PET-OMat-S (machine-learned potential) predicts that TiNbCN (P3m1) has a volume per atom of 10.9 Å3/atom.
HSE gives CrTaSe4 (Cmmm) a max. atomic spin moment ms of 3.059 μ_B.
PBE+U predicts that CuInC2O6 (R-3) (under 1.5 GPa pressure) has a volume per atom of 10.9 Å3/atom.
AM05 predicts that GeC3O8 (C2) has a calculated minimum direct band gap of 4.203 eV.
GGA-PBEsol gives Na6AsBi (P-6m2) a minimum optical phonon frequency ω_min at the Γ point (imaginary modes negative) of 44.08 cm^-1.
r2SCAN+rVV10 gives In3GaTe2Se2 (P3m1) (-3.6% (0001) biaxial strain, out-of-plane dimension fixed) an elastic strain energy of 23.52 meV per atom and an average in-plane stress (tensile positive) of -3.638 GPa.
revPBE gives Cu2CdSnO4 (C2/m) a calculated minimum direct band gap of 0.460 eV.
vdW-DF-C09 gives Mo2Se3Te (P3m1) an orientationally averaged effective hole mass (harmonic average) of 1.118 mₑ.
MACE-MPA-0 (machine-learned potential) gives Au2Cu2InAg (I4mm) a formation energy of -0.02 eV/atom.
PBE0@PBE gives Cd4HfSnO8 (P2/m) a calculated band gap Eg of 2.90 eV.
GGA-PBEsol gives m-LaNbO4 a d_min(Nb–first shell) of 1.855 Å and a first-shell Nb bond distance (max.) of 1.927 Å.
MACE-MPA-0 (machine-learned potential) gives Fe6Co5Ni (Pmmm) a minimum optical phonon frequency ω_min at the Γ point (imaginary modes negative) of 124.1 cm^-1.
r²SCAN gives In2GaAsSb2 (Imm2) (+3.6% biaxial strain in the (010) plane, other dimensions held) (remark: without LO-TO splitting) an ω_max(Γ) of 202 cm^-1.
GGA-PBE gives an ultrathin sheet of PtSe2 a calculated band gap Eg of 1.41 eV.
GGA-PBE predicts that Ba3SrNb2O9 (P63/mmc) (-2.25% biaxial strain in the (0001) plane) has a volume per atom of 16.6 Å3/atom. When unstrained Ba3SrNb2O9 (P63/mmc) is measured, the volume is 16.33 Å³/atom (diffraction).
LDA gives BaNa2S2 (P-3m1) a volume per atom of 25.6 Å3/atom.